Q: What does TPSSh give for Rb2AcYS4 in P2/m?
A: The calculated bandgap is 3.26 eV.

As measured, unstrained SiO2 (phase not stated) has a band gap of 9.0 eV (indirect).
Q: What does HSE06 hybrid DFT give for β-cristobalite SiO2 in I-42d (+3% shear strain between [110] and [001])?
A: The calculated bandgap is 7.54 eV.

Task: estimate the rev-vdW-DF2 result for Mo5Al in Cmmm (on the lattice of Ta5Al).
Answer: calculated bandgap 0.00 eV

Task: estimate the PBEsol+D3 result for BeZnGe2As4 in I-4 (-0.5% [110] uniaxial strain).
Answer: calculated bandgap 0.52 eV

Task: estimate the HSE06 hybrid DFT result for CsInBr2 in R-3m (under biaxial strain of +2.25% in the (0001) plane, other dimensions fixed).
Answer: calculated bandgap 3.49 eV

Q: What does HISS give for Ni3In2Ge in P6/mmm?
A: The calculated bandgap is 0.00 eV.

Q: What does GGA-PBEsol give for TaRhRu2 in I-4m2?
A: The calculated bandgap is 0.00 eV.

In the lab, LiIO3 (P63) shows a band gap of 4.37 eV (298 K).
Q: What does HSE06 hybrid DFT give for α-LiIO3?
A: The calculated bandgap is 5.09 eV.

Q: What does HSE06 hybrid DFT give for MgZnSe2 in R-3m?
A: The calculated bandgap is 1.23 eV.

Q: What does HISS give for ZrTe in P4/nmm ((001)-plane biaxial strain: +1.2%)?
A: The calculated bandgap is 0.00 eV.

Experiment gives Ga0.2In0.8P (alloy, F-43m) a band gap of 1.54 eV (single crystal, 300 K, direct, absorption).
Q: What does HSEsol give for In4GaP5 in I-4?
A: The calculated bandgap is 1.47 eV.

Task: estimate the revTPSS result for Ti3Ru in P4/mmm.
Answer: calculated bandgap 0.00 eV

Q: What does HSE06 hybrid DFT give for AuCrS2 in R-3m ((10-10)-plane biaxial strain: -1%)?
A: The calculated bandgap is 1.83 eV.

In experiments on unstrained MgSiN2 (wurtzite-type superstructure, orthorhombic, Pna21), the band gap is 5.6 eV (powder, X-ray absorption and emission spectroscopy).
Task: estimate the WC result for beta-NaFeO2-type MgSiN2 (under biaxial strain of +1.6% in the (001) plane, other dimensions fixed).
Answer: calculated bandgap 3.85 eV

In experiments on GaAlO3 (alloy, R-3c), the band gap is 6.45 eV (film, XPS energy-loss onset).
Q: What does HSE06 hybrid DFT give for GaAlO3 in R-3?
A: The calculated bandgap is 6.04 eV.

Experiment gives NiAl3 (Pnma) a band gap of 0 eV (metallic, no gap).
Task: estimate the HSEsol result for NiAl3 in Pmmm.
Answer: calculated bandgap 0.00 eV